Computed values

Crystal	Symmetry	Case	Functional	Remark	Result	measured
Ga2SeS	P-6m2	-3.6% biaxial strain in the (0001) plane, other dimensions held	r2SCAN+rVV10	-	hole effective mass m_h* harmonically averaged over directions 0.408 m_0; strain energy 30.35 meV atom⁻¹; mean in-plane stress (negative in compression) -6.152 GPa	-
Cu7AgO4	P2/m, #10	-0.75% biaxial strain in the (010) plane	PBEsol	doubtful	hole effective mass m_h* harmonically averaged over directions 0.666 m_0	-
SnGeO2	P4/nmm	-0.8% biaxial strain in the (001) plane	LDA (VWN)	-	hole effective mass m_h* harmonically averaged over directions 1.224 m_0	-
NaBrF2	R-3m, #166	-	PBE+SOC	-	hole effective mass m_h* harmonically averaged over directions 2.877 m_0	-
GaInSe2	R3m, #160	-	r2SCAN+D3(BJ)	-	hole effective mass m_h* harmonically averaged over directions 0.247 m_0	-
NbLaBa2O6	C2/m, #12	-	PBE	doubtful	hole effective mass m_h* harmonically averaged over directions 1.950 m_0	-
PdNa2C2	P-3m1, #164	+1% biaxial strain in the (0001) plane	PBEsol	doubtful	hole effective mass m_h* harmonically averaged over directions 0.736 m_0	-
CaSrGe	Pnma, #62	on the lattice of SrCaSn	PBE	doubtful: the gap is so narrow that the bands may be inverted	hole effective mass m_h* harmonically averaged over directions 0.292 m_0	-
Li4AgI5	I4/mmm	-	r2SCAN	-	hole effective mass m_h* harmonically averaged over directions 0.493 m_0	-
AlCsSiO4	P63, #173	-	r2SCAN	doubtful	hole effective mass m_h* harmonically averaged over directions 1.716 m_0	-
wurtzite ZnSe	P63mc, #186	-	PBEsol	-	hole effective mass m_h* harmonically averaged over directions 0.242 m_0	ZnSe (F-43m): hole mass 0.6 m_e (density-of-states)
Zn3MgO4	P3m1, #156	-	PBE	-	hole effective mass m_h* harmonically averaged over directions 0.794 m_0	-
Ga2PAs	P3m1, #156	+3% biaxial strain in the (0001) plane	r2SCAN	-	hole effective mass m_h* harmonically averaged over directions 0.179 m_0; strain energy 20.81 meV atom⁻¹; mean in-plane stress (negative in compression) 5.013 GPa	-
monoclinic AgSbS2	C2/c, #15	-	mBJ	-	hole effective mass m_h* harmonically averaged over directions 1.415 m_0	-
AlN	P63/mmc, #194	-	rVV10	-	hole effective mass m_h* harmonically averaged over directions 1.984 m_0	-
Ba2ZrTiO6	Pmm2	-0.8% uniaxial strain along [100]	PBEsol	doubtful	hole effective mass m_h* harmonically averaged over directions 1.216 m_0	-
Ta2O5	Cmmm, #65	-	LAK	-	hole effective mass m_h* harmonically averaged over directions 2.101 m_0	-
wurtzite GaP	P63mc	+1.5% uniaxial strain along [1-100], other dimensions held	PW91	-	hole effective mass m_h* harmonically averaged over directions 0.261 m_0	unstrained GaP (F-43m): hole mass 0.6 m_e (weighted average)
InLiNa2P2	P-4m2, #115	-	PBE	doubtful	hole effective mass m_h* harmonically averaged over directions 0.202 m_0	-
Sn2La2O7 pyrochlore	-	-	PBEsol	-	hole effective mass m_h* harmonically averaged over directions 1.058 m_0	-
Zn3Mg4O7	Cm, #8	+1.5% uniaxial strain along [001]	LDA	doubtful	hole effective mass m_h* harmonically averaged over directions 1.401 m_0	-
BaK2GeO4	I-4, #82	at 12 GPa	WC	-	hole effective mass m_h* harmonically averaged over directions 1.737 m_0	-
HgCdMgSe3	P3m1, #156	-1.6% biaxial strain in the (11-20) plane	PBEsol	doubtful: the gap is so narrow that the bands may be inverted	hole effective mass m_h* harmonically averaged over directions 0.091 m_0	-
Ge2Bi2Te5	Cm, #8	-	GLLB-SC	-	hole effective mass m_h* harmonically averaged over directions 0.152 m_0	-
cubic Li3Bi	Fm-3m	-	PBE+D3(BJ)	-	hole effective mass m_h* harmonically averaged over directions 0.205 m_0	-
HfMgSi2O7	C2, #5	+2.4% biaxial strain in the (010) plane	PBE	-	hole effective mass m_h* harmonically averaged over directions 2.526 m_0; strain energy 9.852 meV atom⁻¹; mean in-plane stress (negative in compression) 5.517 GPa	-
Ta2Mg4Se9	P-3c1, #165	-	PBEsol	-	hole effective mass m_h* harmonically averaged over directions 0.369 m_0	-
cubic HfPbO3	-	-	r2SCAN	doubtful	hole effective mass m_h* harmonically averaged over directions 0.503 m_0	-
TiMgO3	C2/m, #12	-	mBJ	-	hole effective mass m_h* harmonically averaged over directions 3.166 m_0	-
NaMnAs	P4/nmm	-	TASK	-	hole effective mass m_h* harmonically averaged over directions 0.462 m_0; largest local magnetic moment (spin contribution) 4.016 Bohr magnetons	ordered moment 4 μB (tetragonal Cu2Sb-type, powder, for Mn, neutron diffraction)
NbScO4	P-4m2, #115	-	PBE	-	hole effective mass m_h* harmonically averaged over directions 1.431 m_0	-
GaBP2	I212121, #24	-	PBE	-	hole effective mass m_h* harmonically averaged over directions 0.322 m_0; ΔE vs. P-4m2 order -45.89 meV atom⁻¹	-